DFT results

According to PBEsol, the (010) surface of IrPtGeSi (space group Pmc21) (12.2 Å film) has an average nearest-neighbor distance of 2.411 Å, a slab thickness d between the centres of the outermost atoms of 10.88 Å and a shortest nearest-neighbor distance of 2.307 Å.

According to LDA, the (11-20) surface of SnGeSeTe (space group R3m) (8.3 Å film) has an E<sub>surf</sub> of 0.46 J m-2.

According to revTPSS, a two-dimensional structure of In<sub>2</sub>TeSe (space group C2/m, #12) (1 layer) has an electron affinity (EA) of 3.71 eV.

According to PBEsol, the (010) facet of NbLaBa<sub>2</sub>O<sub>6</sub> (space group C2/m, #12) (6.1 Å film) has an ionisation energy of 4.40 eV.

According to PET-MAD-S 1.6+D3(BJ) (machine-learned potential), monoclinic NbAlO<sub>4</sub> has a cell volume per atom of 11.7 A^3/atom.

According to PBE, the (11-20) facet of Sn<sub>2</sub>Pd<sub>2</sub>TaSc (space group R3m, #160) (6.7 Å film) has an E<sub>surf</sub> of 1.60 J m-2.

At the PET-OMAD-S+D3(BJ) (machine-learned potential) level, Ba<sub>6</sub>N<sub>2</sub>AsP (space group Fm-3m, #225) shows a Debye temperature from elastic constants of 261.5 K.

At the PBE level, a neutral v<sub>Ti</sub> center in VTiO<sub>4</sub> (space group Pc, #7) (36-atom cell, from the pure elements) (remark: doubtful) shows a ΔE<sub>f</sub> of 6.13 eV.

According to r2SCAN, the (11-20) facet of CaFCl (space group P6<sub>3</sub>/mmc, #194) (7.9 Å film) has a calculated energy band gap of 6.16 eV.

At the MS2 level, FeB-type HfSi shows an electronic density of states near the Fermi level (within about 0.2 eV) of 0.210 states/eV per atom.

At the PBEsol level, a Sn<sub>Tl</sub> center in B2 TlMg (space group Pm-3m, #221) (6.25% Sn) shows an electronic density of states near the Fermi level (within about 0.4 eV) of 0.372 states/eV per atom.

At the rev-vdW-DF2 level, a two-dimensional structure of Sn<sub>2</sub>S<sub>3</sub>Se (space group Cm, #8) (2 layers) (remark: doubtful) shows an ionisation energy of 6.62 eV.

At the PBEsol level, the (010) surface of MnP-type PdGe (space group Pnma) (7.1 Å film) shows an electron work function of 4.52 eV.

According to HSE06, a neutral V<sub>Al</sub> center (site 5 of 6) in Al<sub>2</sub>PAs (space group P3m1, #156) (48-atom cell) has a calculated largest eigenvalue gap in the neighborhood of the Fermi level of 1.203 eV, a calculated energy separation between the highest filled and lowest empty states of 0.000 eV, a net spin magnetization integrated over the cell of 1 Bohr magnetons and a maximum local spin moment of 0.172 Bohr magnetons.

As measured, In (I4/mmm) has a = 4.594 Å (A6, 293 K) and a density of 7.31 g/cm³ (A6, 298 K). According to r2SCAN, In (space group I4/mmm, #139) has a length of lattice vector a of 3.893 Å, a unit-cell edge length c of 3.517 Å, a density ρ of 7.153 g/cm³, an average nearest-neighbor distance of 3.267 Å and a shortest nearest-neighbor distance of 3.267 Å.

According to HSE06, a neutral V<sub>Se</sub> center in Ge<sub>4</sub>S<sub>2</sub>SeTe (space group Pm, #6) (32-atom cell) has a calculated largest eigenvalue gap in the neighborhood of the Fermi level of 0.673 eV and a calculated energy separation between the highest filled and lowest empty states of 0.673 eV.

At the PBE level, a Se<sub>N</sub> center (next to 4 Ti and 2 Zr) in TiZrN (space group Cmmm, #65) (1 in 8) shows an electronic density of states near the Fermi level (within about 0.4 eV) of 0.555 states/eV per atom.

At the LDA level, the (100) surface of GaSb (space group I-4m2) (13.6 Å film) (remark: doubtful: it includes the strain energy of another functional's geometry) shows an E<sub>surf</sub> of 0.58 J m-2.

According to LDA, the (11-20) surface of ScAlN2 (space group R-3m) (6.1 Å film) has an electron affinity (EA) of 2.96 eV.

According to PBE0@PBE, Al<sub>4</sub>As<sub>3</sub>Sb (space group Pmm2, #25) has a calculated largest eigenvalue gap in the neighborhood of the Fermi level of 2.163 eV and a calculated energy separation between the highest filled and lowest empty states of 2.163 eV.

At the PET-OMat-S (machine-learned potential) level, AlGaInN<sub>3</sub> (space group P2<sub>1</sub>, #4) shows a cell volume per atom of 12.6 A^3/atom.

At the MACE-MPA-0 (machine-learned potential) level, CdZnTe<sub>2</sub> (space group I-42d, #122) shows a formation energy of -0.49 eV per atom.

At the r²SCAN+rVV10 level, the (100) facet of orthorhombic RuB<sub>2</sub> (4.3 Å film) (remark: doubtful) shows an electronic density of states near the Fermi level (within about 0.2 eV) of 0.388 states/eV per atom.

According to LDA, AlBSb<sub>2</sub> (space group R3m, #160) has an electronic density of states near the Fermi level (within about 0.4 eV) of 0.081 states/eV per atom.

At the PBE level, Sr substituting for K in KLiTa2O6 (space group R3) (1 in 4) (remark: doubtful: it includes the strain energy of another functional's geometry) shows a ΔE<sub>sub</sub> of -1.88 eV.

According to PBEsol, the (11-20) facet of GaInNAs (space group R3m, #160) (5.4 Å film) has an average nearest-neighbor distance of 2.152 Å, a slab thickness d between the centres of the outermost atoms of 4.737 Å and a shortest nearest-neighbor distance of 1.896 Å.

According to r²SCAN+D3(BJ), the (001) surface of anhydrite (CaSO4) (space group Cmcm) (10.5 Å film) has an ionisation energy of 7.46 eV.

At the r2SCAN level, a neutral V<sub>Li</sub> center (site 1 of 4) in Mn<sub>3</sub>Nb<sub>3</sub>Li<sub>4</sub>Te<sub>2</sub>O<sub>16</sub> (space group Cm, #8) (28-atom cell) (remark: not the ground state) shows a net spin magnetization integrated over the cell of 15 Bohr magnetons and a maximum local spin moment of 4.060 Bohr magnetons.

When undoped NbCu3Se4 (P-43m) is measured, the band gap is 2.14 eV (powder, optical absorption). At the PBEsol level, a Ta<sub>Nb</sub> center in NbCu<sub>3</sub>Se<sub>4</sub> (space group P-42m, #111) (under -3% of biaxial strain in the (001) plane (on the ordered crystal's own axes), 1 in 4) shows a calculated largest eigenvalue gap in the neighborhood of the Fermi level of 1.165 eV and a calculated energy separation between the highest filled and lowest empty states of 1.165 eV.

According to LDA, a sheet of AsSbSe2Te (space group R3m) (2 layers) (remark: doubtful) has an ionisation energy of 5.29 eV.

At the HSE06@PBE level, a (10-10) slab of BaCl<sub>2</sub> (about 14 Å thick) shows a calculated energy band gap of 6.04 eV.

At the PBEsol level, the (100) facet of Si<sub>3</sub>C<sub>2</sub>Ge (space group I-4m2, #119) (6.5 Å film) shows an electron work function of 4.54 eV.